Simulation summary

Q: What does MACE-MPA-0+D3(BJ) (machine-learned potential) give for Sc2ZnSnO6 [#187]?
A: The GH is 29.40 GPa, the Hill Young's modulus EH is 82.87 GPa, the elastic stiffness coefficient c11 is 196.6 GPa, the elastic stiffness coefficient c12 is 174.2 GPa, the elastic stiffness coefficient c13 is 117.5 GPa and the elastic stiffness coefficient c33 is 178.0 GPa.

Q: What does SevenNet-l3i5 (machine-learned potential) give for TaNbN2 [#51]?
A: The GH is 161.4 GPa, the Hill Young's modulus EH is 415.3 GPa, the Poisson's ratio (Hill) is 0.287, the polycrystalline longitudinal sound velocity is 6.844 km s⁻¹, the transverse wave speed cT in a polycrystalline solid is 3.742 km s⁻¹ and the elastic Debye temperature θD is 560.8 K.

Task: estimate the PET-OMAD-S (machine-learned potential) result for B2 CuSc [Pm-3m].
Answer: GH 40.73 GPa, Hill Young's modulus EH 106.2 GPa, elastic stiffness coefficient c11 126.0 GPa, elastic stiffness coefficient c12 72.51 GPa, elastic stiffness coefficient c44 53.98 GPa and Poisson's ratio (Hill) 0.304

Experiment gives unstrained PtFe (P4/mmm) a shear modulus of 90.5 GPa (293 K, electromagnetic acoustic resonance), a Young's modulus of 237.2 GPa (293 K, electromagnetic acoustic resonance) and a Poisson's ratio of 0.31 (293 K, electromagnetic acoustic resonance).
Q: What does EAM (force field) give for PtFe [#221] (same cell size and shape as CoFe)?
A: The GH is 113.5 GPa, the Hill Young's modulus EH is 309.9 GPa, the elastic stiffness coefficient c11 is 464.6 GPa, the elastic stiffness coefficient c12 is 345.2 GPa, the elastic stiffness coefficient c44 is 174.2 GPa and the Poisson's ratio (Hill) is 0.366.

Q: What does EAM (force field) give for L12 TiNi3?
A: The GH is 60.02 GPa, the Hill Young's modulus EH is 157.7 GPa, the elastic stiffness coefficient c11 is 183.8 GPa, the elastic stiffness coefficient c12 is 119.5 GPa, the elastic stiffness coefficient c44 is 90.97 GPa and the Poisson's ratio (Hill) is 0.314.

Task: estimate the MACE-MPA-0 (machine-learned potential) result for Bi4O4TeSe [#65].
Answer: GH 23.74 GPa, Hill Young's modulus EH 65.23 GPa, Poisson's ratio (Hill) 0.374, polycrystalline longitudinal sound velocity 3.566 km s⁻¹, transverse wave speed cT in a polycrystalline solid 1.602 km s⁻¹ and elastic Debye temperature θD 198.6 K

Task: estimate the PET-OMat-S (machine-learned potential) result for MnCoNi6 [P4/mmm].
Answer: GH 89.84 GPa, Hill Young's modulus EH 231.9 GPa, elastic stiffness coefficient c11 335.7 GPa, elastic stiffness coefficient c12 72.39 GPa, elastic stiffness coefficient c13 147.6 GPa and elastic stiffness coefficient c33 253.4 GPa

Q: What does MACE-MPA-0+D3(BJ) (machine-learned potential) give for BiSbSTe2 [#160]?
A: The GH is 18.36 GPa, the Hill Young's modulus EH is 46.57 GPa, the elastic stiffness coefficient c11 is 70.14 GPa, the elastic stiffness coefficient c12 is 20.43 GPa, the elastic stiffness coefficient c13 is 24.29 GPa and the elastic stiffness coefficient c33 is 36.52 GPa.

Task: estimate the PET-MAD-S 1.6 (machine-learned potential) result for Ca3AsI3 perovskite.
Answer: GH 20.40 GPa, Hill Young's modulus EH 50.33 GPa, elastic stiffness coefficient c11 74.03 GPa, elastic stiffness coefficient c12 10.21 GPa, elastic stiffness coefficient c44 15.00 GPa and Poisson's ratio (Hill) 0.234

In experiments on Pd (Fm-3m), the shear modulus is 50 GPa, the Young's modulus is 117 GPa (fcc), the Poisson's ratio is 0.39 (296 K, annealed), the longitudinal speed of sound is 4540 m/s (fcc, 293 K) and the transverse speed of sound is 1932 m/s (polycrystal, 293 K).
Task: estimate the SevenNet-l3i5 (machine-learned potential) result for Pd [Fm-3m].
Answer: GH 53.13 GPa, Hill Young's modulus EH 144.0 GPa, E − E_hcp -10.84 meV per atom, Poisson's ratio (Hill) 0.355, polycrystalline longitudinal sound velocity 4.554 km s⁻¹ and transverse wave speed cT in a polycrystalline solid 2.156 km s⁻¹

Q: What does PET-OMat-S (machine-learned potential) give for Ga5ScN6 [#8]?
A: The GH is 86.66 GPa, the Hill Young's modulus EH is 219.9 GPa, the Poisson's ratio (Hill) is 0.269, the polycrystalline longitudinal sound velocity is 7.123 km s⁻¹, the transverse wave speed cT in a polycrystalline solid is 4.005 km s⁻¹ and the elastic Debye temperature θD is 575.8 K.

Task: estimate the MACE-MPA-0 (machine-learned potential) result for CaZnO2 [#8].
Answer: GH 30.73 GPa and Hill Young's modulus EH 83.00 GPa